First-principles data

| Crystal | Space group | Case | Method | Remark | Result | measured |
|---|---|---|---|---|---|---|
| AlCu2Rh | P4/mmm | - | AM05 | - | density of states within about 0.2 eV of the Fermi level 0.258 states/eV per atom; mean Fermi velocity 6.307 10⁵ m/s | - |
| Br2Sn | Pnma | - | HSE06@PBE | - | calculated band gap 3.06 eV | band gap 3.4 eV |
| HfMoS4 | Cmmm | - | DFT (r2SCAN) | - | formation energy -1.03 eV/atom | - |
| ordered Mo0.5W0.5N | P3m1 | - | DFT (PBE) | - | formation energy -0.29 eV/atom | - |
| half-Heusler NiSnTh | - | - | SevenNet-l3i5 (machine-learned potential) | - | bulk modulus 121 GPa | - |
| anatase TiO2 | I41/amd | -1.5% biaxial strain in the (001) plane | DFT (PBEsol) | - | volume 11.3 Å³/atom | unstrained TiO2 (I41/amd): volume 11.36 Å³/atom (diffraction) |
| Cl6CuLi5 | C2/m | - | DFT-LDA | - | volume 15.3 Å³/atom | - |
| Al6Co2NiRu3 | Cmmm | - | DFT (PBEsol) | - | volume 12.4 Å³/atom | - |
| Cd2O7Ta2 | Fd-3m | biaxial ε∥ = +1.5%, (001) plane | DFT (PBEsol) | - | mean in-plane stress, positive in tension 4.217 GPa | - |
| GaAl2Sb3 | P3m1 | +1.6% biaxial strain in the (10-10) plane | GW (G0W0 from PBE) | - | calculated band gap 0.88 eV | - |
| W3VGeSi7 | Cm | - | PET-OMat-S (machine-learned potential) | without LO-TO splitting | highest zone-center phonon 421 cm-1 | - |
| ordered InTe0.25Se0.25S0.5 | P3m1 | - | PBE+D3(BJ) | - | formation energy -0.45 eV/atom | - |